TaRuCo2 in P4/mmm / GGA-PBE / E_form -0.21 eV/atom
rhombohedral OICl in #148 / RPBE+D3 / calculated band gap 1.10 eV
zinc-blende ZnS in #216, +1.6% [001] uniaxial strain / PBE0@PBE / calculated band gap 3.85 eV; vs lab value: unstrained ZnS (β, F-43m): band gap 3.6 eV (0 K)
CsCl-type InPd, -3% [110] uniaxial strain / GGA-PBEsol / V/N 17.0 Å^3/atom
monoclinic VTi2HfO8 in #6 / r2SCAN meta-GGA / magnetic moment per atom 0.08 μB per atom
tetragonal Ti2PbCaO6 in #121 / SevenNet-0 (machine-learned potential) / E_form -2.74 eV/atom
LaNi3In6 in Pmmn / GGA-PBE / magnetic moment per atom 0.00 μB per atom
2H-TaS2 / PBE+D3(BJ) / V/N 18.4 Å^3/atom; vs lab value: volume 19.18 Å³/atom (diffraction)
berndtite (SnS2) in #164, ε_biax = +1.2% in the (0001) plane / GW (G0W0@PBE) / calculated minimum direct band gap 2.243 eV; vs lab value: unstrained SnS2 (CdI2 type (C6), P-3m1): smallest direct gap 2.88 eV (direct transition, optical absorption)
tetragonal Mn2Tl2O3 in #96 / r2SCAN meta-GGA / magnetic moment per atom 0.00 μB per atom
tetragonal InAlCdTe4 in #82 / r2SCAN meta-GGA / orientationally averaged effective hole mass (harmonic average) 0.310 m₀
W3SnSSe7 in P3m1, -2.4% biaxial strain in the (0001) plane, other dimensions held / GGA-PBE / density of electronic states g(E) within roughly 0.4 eV on either side of the Fermi level 0.185 states/eV per atom
HfZrRu3N5 in Imm2 / GGA-PBE / crystallographic density D_x 9.808 g/cc / average distance from each atom to its closest neighbor 2.106 angstrom / lattice parameter along the a axis 3.257 angstrom / lattice constant b 4.275 angstrom / unit-cell edge length c 15.63 angstrom / mean Ru-site bond distance (CN = 6) 2.244 angstrom
monoclinic AuCuH2O2 in #6, at the lattice parameters of NaAuH2O2 / GGA-PBEsol / density of electronic states g(E) within roughly 0.2 eV on either side of the Fermi level 0.211 states/eV per atom
B1 HfN / PW91 / C44 119.5 GPa / Hill-averaged Poisson ratio 0.256 / longitudinal sound speed in the polycrystalline material 5.946 km/s / speed of sound (shear waves, polycrystal) 3.404 km/s / Debye temperature derived from elastic moduli 496.2 K; vs lab value: C44 150 GPa (rock salt), Poisson's ratio 0.25 (cubic), Debye temperature 291 K (NaCl type, 298 K, diffraction, X-ray Debye-Waller factors)
Heusler Ru2AlTi / r2SCAN meta-GGA / V/N 13.9 Å^3/atom
WMoNb2S8, nanosheet, biaxial strain ε_∥ = -1% / GGA-PBE / electron affinity (EA) 5.80 eV
trigonal BiSbTe in #156, +1.5% [1-100] uniaxial strain / GGA-PBEsol / lattice parameter along the a axis 4.415 angstrom / unit-cell edge length c 17.43 angstrom / crystallographic density D_x 7.847 g/cc / average distance from each atom to its closest neighbor 3.030 angstrom / shortest Sb nearest-neighbour distance 2.986 angstrom / maximum distance from Sb to its first-shell neighbors 3.173 angstrom
tetragonal TaScO4 in #119 / HSE06 hybrid DFT / calculated band gap 4.16 eV
cubic WO3 / BLYP / compression modulus 225 GPa; vs lab value: WO3 (P21/c): bulk modulus 27 GPa
tetragonal Co4CuPd in #123 / vdW-DF / calculated band gap 0.00 eV
hexagonal BiF3 in #194 / revPBE+D3 / calculated minimum direct band gap 5.035 eV
rhombohedral Hf7CN6 in #166, ε_biax = +2% in the (0001) plane / PET-OMat-S (machine-learned potential) / V/N 12.1 Å^3/atom
tetragonal W2Ta in #139 / GGA-PBE (remark: without LO-TO splitting) / highest phonon wavenumber at q = 0 (without LO–TO splitting) 206 cm-1